Simulation summary

barium zirconium titanium oxide (Ba₄Zr₃TiO₁₂) (P4/mmm, tetragonal) was studied in HSE06, where its atomic volume equals 14 Å^3/atom.
Within r2SCAN+U, Zn3Ni3(AsO4)4 (P21/c) is found to have a thermal-conductivity-weighted median phonon mean free path Λ_50 at room temperature (Boltzmann transport, r2SCAN with Hubbard U) of 18.0 nm and a Γ_4ph/Γ_total of heat-carrying phonons at room temperature (r2SCAN+U, BTE) of 11.8 %.
As measured, TbInO3 (P63cm) has a volume of 14.14 Å³/atom (273 K, diffraction). hexagonal TbInO₃ (P6₃cm, hexagonal) was studied in HSE06, where its atomic volume equals 14 Å^3/atom.
osmium germanide (Os₂Ge₃) (Pbcn, orthorhombic) (temperature: 300) was studied in PBEsol, where its κ_L along the c axis at room temperature from the phonon BTE with PBEsol equals 4.54 W/m-K.
Within HSE06, IrSb₆O₁₂ (R-3, rhombohedral) is found to have a calculated direct gap E_g^dir of 1.41 eV and a calculated E_g^SOC of 1.26 eV.
Pd2SnAs (P21/c) was studied in r²SCAN, where its atomic volume equals 18 Å^3/atom.
The (11-20) surface of MgNi2Sn2 (P-3m1) (no spin) was studied in r²SCAN, where its workfunction equals 4.3 eV.
Within r2SCAN, with independent particles, strontium tin oxide (Sr₇Sn₃O₂) (Cmmm, orthorhombic) is found to have a k (film, λ = 193 nm) of 1.47 and a n_film(193 nm) of 1.03.
Within a model fitted to full electron-phonon transport (PBEsol, on bands fitted to HSE06's, with spin-orbit coupling), silver cadmium aluminum telluride (AgCd₂AlTe₄) (I-4, tetragonal) (carriers: electrons) is found to have a highest direction-averaged electron power factor (PF), modelled by a fit to full matrix elements of 9.2 μW/(cm K²).
Within r2SCAN+rVV10, gamma-S₃O₉ is found to have a calculated direct gap E_g^dir of 6.07 eV.
Within HSE06 with spin-orbit coupling where it matters, averaged at 300 K, over all directions, changchengite (BiIrS) is found to have an avg. m_h* at the HSE06 level of 0.397 mₑ.
Within r2SCAN+rVV10, calcium bismuth oxide (Ca₄Bi₂O₉) (P-3c1, trigonal) is found to have a maximum acousto-optical figure of merit n⁶p²/(ρv³) for longitudinal sound waves of 0.54 10⁻¹⁵ s³/kg, a Brillouin figure (n⁷p²/ρv)_max of 23.9 10⁻⁹ m² s/kg, a pressure coefficient of the mean refractive index of -0.62 10⁻³ per GPa and a highest photoelastic stress coefficient of 5.87 per TPa.
Within vdW-DF-cx, lanthanum niobium silicide (LaNbSi) (P4/nmm, tetragonal) is found to have an E_form of -0.6 eV/atom.
Hg2Cd3SeS4 (I-4m2) was studied in HSE06, where its calculated direct gap E_g^dir equals 1.04 eV.
LaGd2CuO6 (P-1) was studied in derived from displacements and Berry phases for the dielectric response (r2SCAN+U), where its lowest IR-active phonon frequency equals 117 cm^-1.
Measurements on CoO (cubic, Fm-3m) find a formation enthalpy of -238.9 kJ/mol (298 K). Within r2SCAN+U, wurtzite CoO (P6₃mc, hexagonal) is found to have an E_form of -1.2 eV/atom.